Computed values

crystal & symmetry & case & measured & theory & remark & result \\
\hline
Ga$_{2}$InSbAs$_{2}$ & P3m1 & - & - & DFT (r2SCAN) & without LO-TO splitting & highest Γ-point phonon frequency 245 1/cm \\
GdAlO$_{3}$ (gadolinium aluminate) & R$\bar{3}$c & uniaxial strain ∥ [1$\bar{1}$00]: +1% & unstrained GdAlO3 (Pnma): volume 10.38 Å³/atom (295 K, diffraction) & MACE-MPA-0+D3(BJ) (machine-learned potential) & - & atomic volume 10 Å³ per atom \\
Cs$_{2}$AuBiBr$_{6}$ & P4/mmm & P = 2 GPa & - & DFT-PBEsol & - & atomic volume 34 Å³ per atom \\
Cd$_{2}$STe & R3m & - & - & DFT-PBE & - & crystal density 5.157 g/cm^3; average nearest-neighbor distance ⟨d$_{NN}$⟩ 2.645 Å; a 4.434 Å; lattice constant c 21.82 Å; average distance from the Cd site to its 4 nearest neighbors 2.725 Å \\